Calculated properties

DFT-HSE06 predicts that MnOsAl intermetallic (space group P4/nmm) (+2% uniaxial strain along [100], other dimensions held) has a theoretical band-gap energy of 0.0 eV.
DFT-HSE06 gives the lanthanum nickel oxide LaNiO3 (space group Imma) (+0.75% shear strain between [010] and [001]) a theoretical band-gap energy of 0.0 eV. In the lab, unstrained LaNiO3 (phase not stated) shows a band gap of 0 eV (metallic, no gap).
HSE06+D3(BJ) gives SeOF2 (space group P1) (at 2 GPa) a theoretical band-gap energy of 5.7 eV.
HSE06+D3(BJ) gives InPS3 (space group Cmc21) a theoretical band-gap energy of 0.8 eV.
HSEsol gives Y2ScCu intermetallic (space group P4mm) a theoretical band-gap energy of 0.0 eV.
BLYP gives MgNb2Si2 (space group P4/mbm) a theoretical band-gap energy of 0.0 eV.
DFT (LDA) predicts that CuNbF6 (space group Fm-3m) has a theoretical band-gap energy of 0.6 eV.
r2SCAN+D3(BJ) predicts that Ag2BrI (space group P42cm) has a theoretical band-gap energy of 2.3 eV.
DFT-r2SCAN predicts that Be2SnSiP4 (space group I-4) (+1% biaxial strain in the (001) plane) has a theoretical band-gap energy of 1.2 eV.
DFT-HSE06 gives the cobalt nickel germanide Co2NiGe2 (space group R3m) (at 12 GPa) a theoretical band-gap energy of 0.0 eV.
WC+SOC gives Sc3Sb2Se (space group P-3m1) (on the lattice of Y3Sb2Se) a theoretical band-gap energy of 0.0 eV.
DFT-PBEsol predicts that Hg5AuCu2 intermetallic (space group I4/mmm) has a theoretical band-gap energy of 0.0 eV.
mBEEF predicts that Nb5Mo3 intermetallic (space group P4/mmm) (at 1.5 GPa) has a theoretical band-gap energy of 0.0 eV.
DFT-HSE06 gives Cd3Zn3S2Se4 (space group P3m1) (+1.6% uniaxial strain along [1-100]) a theoretical band-gap energy of 1.7 eV.
DFT-PBEsol predicts that the indium gallium aluminum nitride InGaAl2N4 (space group P-42m) (at 2.5 GPa) has a theoretical band-gap energy of 2.0 eV.
DFT-HSE06 gives CeLiGe (space group P63/mmc) a theoretical band-gap energy of 0.0 eV.
rev-vdW-DF2 gives the barium lanthanum palladium oxide Ba2LaPdO6 (space group Fm-3m) a theoretical band-gap energy of 0.0 eV.
DFT-HSE06 gives SnSi3 (space group P3m1) (at 4 GPa) a theoretical band-gap energy of 0.4 eV.
DFT-HSE06 predicts that Al2Cu2Se3Te (space group C2) has a theoretical band-gap energy of 2.1 eV.
DFT-HSE06 predicts that the barium titanium tin oxide Ba3Ti2SnO9 (space group P-3m1) has a theoretical band-gap energy of 4.0 eV.
DFT-r2SCAN gives Sr2WO5 (space group C2/c) (+2.4% biaxial strain in the (001) plane, other dimensions held) a theoretical band-gap energy of 2.7 eV. In the lab, unstrained Sr2WO5 (Pna21) shows a band gap of 4.0 eV (powder, UV-vis diffuse reflectance).
MS2 gives the yttrium cobalt silicide YCo2Si2 (space group I4/mmm) a theoretical band-gap energy of 0.0 eV.
HSE12 gives WV3C4 (space group P-6m2) a theoretical band-gap energy of 0.0 eV.
DFT-HSE06 gives the calcium yttrium silver telluride CaYAgTe3 (space group Cmcm) a theoretical band-gap energy of 1.4 eV.
DFT-HSE06 predicts that ScNi5Al4 intermetallic (space group P4/mmm) has a theoretical band-gap energy of 0.0 eV.
DFT-HSE06 gives the hafnium ruthenium iridium silicide HfRuIrSi2 (space group I-4m2) a theoretical band-gap energy of 0.0 eV.
DFT-r2SCAN predicts that the vanadium tantalum niobium carbide V3Ta2NbC6 (space group P-3m1) has a theoretical band-gap energy of 0.0 eV.
HSEsol predicts that Ga2B2N3Sb (space group R3m) has a theoretical band-gap energy of 0.0 eV.
DD-RSH-CAM gives SnSiO4 (space group Cmmm) (+2% biaxial strain in the (010) plane) a theoretical band-gap energy of 4.9 eV.
LDA (VWN) predicts that VCuAl2 (space group P4/mmm) (on the lattice of VPtAl2) has a theoretical band-gap energy of 0.0 eV.
evGW@r2SCAN predicts that wolframite-type TaGaO4 (-2.4% biaxial strain in the (001) plane) has a theoretical band-gap energy of 6.0 eV. As measured, unstrained TaGaO4 (P2/c) has a band gap of 4.61 eV (powder, diffuse reflectance).
M05 predicts that CdLi2GeSe2Te2 (space group Fmm2) (+2% biaxial strain in the (010) plane, other dimensions held) has a theoretical band-gap energy of 2.4 eV.